MS2 predicts that CaAg2Se2 (I4/mmm) has an electron band mass of 0.12 mₑ.

DFT-LDA gives Mg2Ir3Sb (P-3m1) (remark: doubtful: the average over energy may be far from the value at the Fermi level itself, and can even change the other way) a near-Fermi-level density of states (DOS, window half-width ≈ 0.2 eV) of 0.491 states/eV per atom.

revM06 gives ordered SrMgSi0.25Ge0.75 (Pm) a calculated VBM–CBM gap of 1.50 eV.

AM05 predicts that Sc5Cr (Cmmm) (remark: not the ground state; doubtful: it includes the strain energy of another functional's geometry) has a formation energy from the elements of 0.18 eV/atom.

GGA-PBEsol predicts that TaFeCoSi (F-43m) has an elastic tensor component C12 of 211.8 GPa, an elastic tensor component C44 of 106.7 GPa, a maximum local spin moment of 1.087 Bohr magnetons, a Poisson's ratio (Voigt–Reuss–Hill average) of 0.349, a longitudinal sound speed in the polycrystalline material of 5.761 km/s and a polycrystalline shear wave velocity of 2.777 km/s.

MACE-MPA-0 (machine-learned potential) gives LiLa2NbO6 (R3) a G_H of 40.92 GPa, a Young's modulus (Voigt–Reuss–Hill average) of 99.41 GPa, an elastic tensor component C11 of 162.1 GPa, an elastic tensor component C12 of 67.93 GPa, an elastic tensor component C13 of 21.76 GPa and an elastic tensor component C33 of 59.68 GPa.

RS-DDH gives wurtzite AlAs (P63mc) (-1.2% uniaxial strain along [0001]) a calculated VBM–CBM gap of 2.31 eV. Experiment gives unstrained AlAs (zincblende, F-43m) a band gap of 2.15 eV (300 K, indirect).

HSE gives V2W (I4/mmm) a formation energy from the elements of -0.05 eV/atom.

GGA-PBEsol gives Nb4Co3Ir (I4/mmm) a min. optical phonon freq. at Γ (imag. as negative) of 57.24 cm^-1.

DFT-LDA gives rock-salt PbSe (Fm-3m) (-1.2% biaxial strain in the (110) plane) a mean atomic volume of 27.1 Å³ per atom. Experiment gives unstrained PbSe (Fm-3m) a volume of 28.71 Å³/atom (diffraction).

GGA-PBEsol gives YScIn (P4/nmm) (remark: without LO-TO splitting) a maximum zone-center phonon frequency (no LO-TO splitting) of 226 cm^-1.

MS1 predicts that Ag2HgSnSe4 (I-42m) has a mean atomic volume of 28.2 Å³ per atom. As measured, Ag2HgSnSe4 (Pmn21) has a volume of 27.13 Å³/atom (diffraction).